First-principles data

BiSb2Se4 (R-3m, No. 166) was studied in r2SCAN+rVV10, where its total magnetic moment per atom equals 0.0 μB/atom.
HfSnSi4O12 (C2/c, No. 15) was studied in r²SCAN, where its mean atomic volume equals 13 Å^3/atom.
LaAg2Al3 (P6/mmm, No. 191) was studied in r²SCAN, where its r2SCAN resistivity of a square wire of width 8 nm at 300 K, including any spin-orbit correction equals 34.0 uOhm cm, its τ_Drude (300 K, r2SCAN, SOC-corrected where applicable) equals 14.1 fs, its phonon-limited resistivity at 77 K from the Ziman formula (r2SCAN, including any spin-orbit correction) equals 2.97 uOhm cm, its Drude plasma energy at the r2SCAN level, with any correction for the spin-orbit interaction equals 4.46 eV, its d ln ρ_e-ph/dT at T = 300 K (r2SCAN, SOC-corrected where applicable) equals 0.362 % per K and its r2SCAN electrical resistivity anisotropy ratio (max/min, including any SOC correction) equals 1.04.
Within r2SCAN+rVV10, with independent particles, As4Te3 (R-3m, No. 166) is found to have a film extinction coefficient at 193 nm of 1.64 and a film RI at 193 nm of 1.02.
CaYSi2 (Pmmn, No. 59) was studied in r2SCAN+rVV10, where its E_form equals -0.8 eV/atom.
Sr4PdCu3 (P-6m2, No. 187) was studied in phonons alone in r2SCAN, at 300 K, where its r2SCAN electron mean free path at 300 K equals 16.4 nm.
Within r²SCAN, the (100) face of monticellite (CaMgSiO4) is found to have a surface energy per unit area of 1.2 J m⁻².
Within r²SCAN, the (0001) surface of InSnTe (R-3m) is found to have a surface energy per unit area of 0.0 J m⁻².
ZrTiS6 (Pm, No. 6) was studied in G₀W₀@r2SCAN, where its G₀W₀ onset energy for fast impact ionization by hot electrons equals 4.83 eV, its calculated E_g (G0W0, as used in the ionization rates) equals 1.59 eV, its G0W0 onset of fast hole-initiated impact ionisation equals 4.0 eV and its G0W0 electron lifetime at 15 eV above the CBM equals 0.52 fs.
Within G₀W₀@r2SCAN, B20 CoSi (P213) is found to have a G0W0 electron lifetime at 2 eV of 7.6 fs, an electron λ_inel (2 eV, G₀W₀) of 2.5 nm, an electron λ_inel (5 eV, G₀W₀) of 2.1 nm, a τ_h at 2 eV (G₀W₀) of 3.6 fs and an inelastic mean free path (IMFP) of 2 eV holes from G₀W₀ of 0.5 nm.
BiCo2O6 (P-31m) was studied in r²SCAN, where its mean atomic volume equals 10 Å^3/atom.
Ba3In2P4 (C2/c, No. 15) was studied in an optimally tuned hybrid with spin-orbit coupling, where its calculated band-gap energy equals 1.9 eV.
Within r²SCAN, Ti8C4N3 (C2/m, No. 12) is found to have a maximum phonon frequency ω_max at the Gamma point (no NAC) of 722 cm^-1, a lowest optical phonon frequency of 190 cm^-1 and a r.m.s. frequency √⟨ω²⟩ of the vibrational modes of 454 cm^-1.
wurtz-stannite AgCd2GaS4 (temperature: 500) was studied in r²SCAN, where its phonon thermal conductivity along the c axis at 500 K from r2SCAN Boltzmann transport calculations equals 1.12 W/(m·K).
The (111) face of Ag2CdSiTeSe3 (Cm, No. 8) was studied in r²SCAN, where its surface energy per unit area equals 0.3 J m⁻².
Within HSE06, SrGeOSe2 (P212121, No. 19) is found to have a calculated band-gap energy of 3.4 eV. As measured, it has a band gap of 3.16 eV (UV-vis diffuse reflectance).
InGeSe (R-3m) was studied in r2SCAN+rVV10, where its volumetric mass density equals 5.41 g cm⁻³, its ΔE vs. competing phases equals 6 meV atom⁻¹ and its E_coh equals 3.57 eV/atom.
BaBiO3 (Pm-3m, No. 221) was studied in r²SCAN, where its bulk modulus equals 122 GPa. Experimentally, BaBiO3 (C2/m) has a bulk modulus of 157 GPa (high-pressure X-ray diffraction).
SrNi2Si (Pmmn, No. 59) was studied in r2SCAN+rVV10, where its E_form equals -0.5 eV/atom.
The (001) surface of K3GaO3 (C2/m) was studied in r²SCAN, where its surface energy per unit area equals 0.5 J m⁻².
The (001) face of RaMnPF (P4/nmm, No. 129) (spin polarisation off) was studied in r²SCAN (remark: may be polar), where its surface energy per unit area equals 1.3 J m⁻².
Within r²SCAN, L12 TiZn3 is found to have a bulk modulus of 112 GPa.
Bi3AsTe3S3 (Cm) was studied in rev-vdW-DF2, where its total magnetic moment per atom equals 0.0 μB/atom.
Fe9O10 (P-1, No. 2) (gap: HSE06, wavelength: 496, thickness: 200) was studied in r2SCAN+U with independent particles and HSE06's gap, at long wavelengths, where its static refractive index in the independent-particle approximation equals 2.31 and its long-wavelength birefringence in the independent-particle approximation equals 0.187.